Computed values

formula & symmetry & system & theory & volume [Å³ per atom] & experiment \\
\hline
CaCu5-type Pt5Nd & - & - & PET-OMat-S (machine-learned potential) & 18.7 & volume 18.12 Å³/atom (diffraction) \\
NbGaCGe & No. 156 & - & DFT-PBEsol & 15.9 & - \\
CdAu4 & No. 166 & - & RPBE & 19.3 & - \\
CdZn3O4 & Pm & -1.5% biaxial strain in the (001) plane & BLYP & 13.6 & - \\
SnSrO3 & No. 74 & -3% biaxial strain parallel to (001) & PET-OMat-S (machine-learned potential) & 13.2 & unstrained SnSrO3 (Pnma): volume 13.13 Å³/atom (diffraction) \\
ZrHf2S6 & No. 148 & +1% biaxial strain parallel to (0001) & PBE+D3(BJ) & 21.9 & - \\
GeSb2Te4 & No. 119 & at 4 GPa & DFT (LDA) & 28.0 & - \\
VI2 & No. 164 & - & DFT (LDA) & 29.9 & - \\
FeS & No. 194 & - & MACE-MPA-0 (machine-learned potential) & 12.4 & FeS (P-62c): volume 15.11 Å³/atom (diffraction) \\
Tl2Te5 & No. 87 & - & DFT-PBE & 37.6 & - \\
Ru3TiO8 & No. 71 & +0.8% biaxial strain parallel to (001) & GFN1-xTB (tight binding) & 10.4 & - \\
ordered Ga0.25Al0.75N & No. 215 & at 4 GPa & PET-MAD-S 1.6 (machine-learned potential) & 10.5 & - \\
TiLaO2Se & No. 123 & - & DFT (LDA) & 15.6 & - \\
PtNi & No. 221 & at 1.5 GPa & DFT-PBE & 13.2 & - \\
CuTaO3 & R-3c & - & DFT-PBEsol & 10.9 & - \\
B2 AuTi & No. 221 & - & DFT-PBE & 17.6 & volume 17.23 Å³/atom (diffraction) \\